Calculated properties

Sc₂V₂C₃ (C2/m, monoclinic); r2SCAN; unscreened intraband plasma energy: 3.15 eV; minimum unscreened ħω_p over polarizations: 2.20 eV; ħω of the lowest plasmon: 12.37 eV; opaque-surface solar absorptance α_sol: 51 %; daylight transmittance of a 10 nm film: 32 %; width of the energy range where the principal components of Re ε differ in sign: 0.00 eV
YNi₂Ga₃ (P6/mmm, hexagonal); r2SCAN; Y 4d electron count per atom (filled states): 2.1; E_F-referenced center of mass of the occupied Y 4d partial DOS: -2.40 eV; Ni 3d electron count per atom (filled states): 8.9; E_F-referenced center of mass of the occupied Ni 3d partial DOS: -1.91 eV; Ga 4s electron count per atom (filled states): 1.0; E_F-referenced center of mass of the occupied Ga 4s partial DOS: -7.26 eV
Cs₂Rb₂PuO₆ (C2/m, monoclinic); r2SCAN; E(VB) − E(VB−1): 0.00 eV
KSrAsCl6 (P312); r²SCAN+rVV10; V_zz at the K nucleus: -0.031 ×10²¹ V/m²; K quadrupolar asymmetry parameter η_Q: 0.00; absolute value of the nuclear quadrupole coupling constant of potassium: 0.046 MHz; K NQR frequency ν_NQR (highest line): 0.023 MHz; V_zz at the Sr nucleus: 3.67 ×10²¹ V/m²; Sr quadrupolar asymmetry parameter η_Q: 0.00
Ta₂CrMn₈Al (Cm, monoclinic); r2SCAN; mean Ta Bader volume: 16.5 Å³; mean Cr Bader volume: 13.5 Å³; mean Mn Bader volume: 13.7 Å³; mean Al Bader volume: 12.1 Å³
Rh2SnSb (P21/m); r2SCAN; unscreened intraband plasma energy: 3.56 eV; minimum unscreened ħω_p over polarizations: 2.50 eV; ħω of the lowest plasmon: 17.71 eV; opaque-surface solar absorptance α_sol: 48 %; daylight transmittance of a 10 nm film: 25 %; width of the energy range where the principal components of Re ε differ in sign: 0.00 eV
LiCdIn₂Br₅ (Cmc2₁, orthorhombic); r²SCAN+rVV10; nearest-neighbour bond length d(Li–Br): 2.46 Å; nearest-neighbour bond length d(Cd–Br): 2.76 Å; nearest-neighbour bond length d(In–Br): 3.12 Å
Ca₃Ir₄Ge₄ (I4̄3m, cubic); r2SCAN (remark: metallic, and in good metals electrons carry most of the heat); electronic part of the thermal conductivity at 300 K derived from the electrical resistivity via the W–F law: 4.1 W/mK; K/μ: 2.94; longitudinal elastic wave velocity (v_l): 4.63 km/s; transverse sound velocity: 2.24 km/s; Debye sound velocity v_D: 2.51 km/s; T_D: 277 K; glass limit of κ_lat: 0.69 W/mK; vs experiment: Debye temperature 235 K (polycrystal, calorimetric, relaxation calorimetry)
Ba3MgAg2 (P4/mmm); r2SCAN; imaginary part of the interband dielectric function at 3 eV: 7.4; imaginary part of the interband dielectric function at 5 eV: 3.5
RbPuIrO6 (C2/m); r²SCAN+U; Rb 4p electron count per atom (filled states): 6.0; E_F-referenced center of mass of the occupied Rb 4p partial DOS: -10.28 eV; Pu 6d electron count per atom (filled states): 1.5; E_F-referenced center of mass of the occupied Pu 6d partial DOS: -4.17 eV; Pu 5f electron count per atom (filled states): 4.8; E_F-referenced center of mass of the occupied Pu 5f partial DOS: -1.99 eV
TbHS (P6̄m2, hexagonal); r2SCAN; electron density-of-states effective mass: 0.32 m_0; electron effective density of states (Nc) at 300 K: 4.5e+18 cm⁻³; ΔE to next CB: 2.16 eV; m_h: 0.27 m_0; hole DOS effective mass: 0.34 m_0; 300 K effective density of valence-band states N_V: 4.9e+18 cm⁻³
GdPtP (P-6m2); r2SCAN; L*: 71; redness (a*): 3; CIE b*: 6; C* value in CIELAB color space: 7